First-principles data

[LDA] monoclinic Ir2Mg3Y4 (#10): modulus of elasticity in shear = 26 GPa, Young's modulus = 68 GPa
[r2SCAN+rVV10] triclinic SnNa4O4 (#2): V/N = 15 Å³/atom; vs experimental value: volume = 15.05 Å³/atom (293 K, diffraction)
[anisotropic Eliashberg theory in r2SCAN] tetragonal V8N (#136): superconducting transition temperature from anisotropic Eliashberg theory in r2SCAN, including any correction for spin-orbit coupling = 4.7 K
[r²SCAN] monoclinic RuGe2 (#12): √⟨v_F²⟩ = 2.30 10⁵ m/s, ω_p,a = 1.32 eV, ω_p,b = 0.94 eV, intraband plasma frequency for c-axis polarisation = 1.55 eV
[r²SCAN] monoclinic SrSnP2O8 (#15): ΔE_f = -2.6 eV atom⁻¹
[r²SCAN] tetragonal ZrPbO4 (#88): ΔE_f = -2.3 eV atom⁻¹
[r²SCAN] Ti2Ta5 (C2/m): calculated electronic band gap = 0.0 eV
[r²SCAN] monoclinic Zn2Rb2O3 (#14): calculated electronic band gap = 2.0 eV
[r²SCAN] GaAlN2 (P3m1): ε_∞ = 4.76, lowest zone-centre optical mode frequency = 191 1/cm, max. Gamma-point phonon frequency (incl. LO/TO splitting) = 836 1/cm, Pekar factor 1/ε_∞ − 1/ε_0 = 0.0984; vs experimental value: Al0.5Ga0.5N (alloy, P63mc): electronic permittivity = 4.4 (film, in the basal plane, infrared ellipsometry)
[AMSET without the carriers' screening of phonons (r2SCAN's bands fitted to HSE06's, with spin-orbit coupling)] rhombohedral ScBiS3 (#161): hole mobility at 600 K (AMSET) = 5 cm² V⁻¹ s⁻¹, p-type PF_max (AMSET, 600 K) = 8.4 μW/(cm K²), p-type Seebeck coefficient S (10¹⁹ cm⁻³, 600 K, AMSET) = 468 μV/K, p-type zT_max at 600 K for an assumed κ_lat = 0.38, AMSET-calculated p-type mobility at 600 K along the axis with the second-highest mobility = 5 cm² V⁻¹ s⁻¹, inverse hole lifetime due to polar phonons in the impurity-free crystal at 600 K = 317.1 per ps
[r²SCAN] MgCu2Ga3 (Immm): ρ_calc = 6.43 g/cc, energy relative to competing phases = 57 meV/atom, cohesive energy E_c = 3.12 eV atom⁻¹, N(E_F) = 0.28 per eV per atom
[r2SCAN+U+rVV10] trigonal NiNaIO6 (#149): ΔE_f = -0.8 eV atom⁻¹
[r2SCAN+U] monoclinic FeMgGe2O6 (#15): mean free path at which the normalized cumulative κ_ph reaches 0.5 at room temperature in r²SCAN+U BTE calculations = 71.9 nm, four-phonon scattering fraction for heat-carrying modes at room temperature from the Boltzmann transport equation with r2SCAN+U = 3.8 %
[r²SCAN] orthorhombic InHf3O (#63), (102)-oriented surface: workfunction = 4.0 eV
[G0W0 with spin-orbit coupling] tetragonal Ta2Bi2BaO9 (#139): calculated electronic band gap = 3.0 eV
[HSE06] SrBiO3 (P21/c): calculated electronic band gap = 1.2 eV
[r2SCAN+rVV10] tetragonal CdClF (#129): modulus of elasticity in shear = 17 GPa, Young's modulus = 45 GPa
[r²SCAN] LaGaSe2 (Pm): modulus of elasticity in shear = 38 GPa, Young's modulus = 95 GPa
[r²SCAN] tetragonal AlBa2Ge2 (#131): hydrostatic bulk modulus = 37 GPa, maximum phonon frequency ω_max at the Gamma point (no NAC) = 290 1/cm
[r2SCAN+rVV10] tetragonal ScNdGe (#139): modulus of elasticity in shear = 49 GPa, Young's modulus = 121 GPa
[r²SCAN] Ca3IrSi3 (Cm), no spin: V/N = 23 Å³/atom
[r2SCAN+rVV10] cubic ZrC: ρ_calc = 6.59 g/cc, energy relative to competing phases = -70 meV/atom, cohesive energy E_c = 7.88 eV atom⁻¹, N(E_F) = 0.13 per eV per atom; vs experimental value: density = 6.6 g/cm³ (cubic face-centered), cohesive energy = 360 kcal/mol, or 7.81 eV per atom
[r²SCAN] monoclinic V2TaN3 (#12): calculated electronic band gap = 0.2 eV
[derived from AMSET without the carriers' screening of phonons (r2SCAN's bands fitted to HSE06's, with spin-orbit coupling), and from the phonons' Boltzmann equation (r2SCAN+rVV10)] FeSbSe (P21/c): maximum n-type thermoelectric figure of merit at 600 K (κ_L scaled from 300 K) = 0.352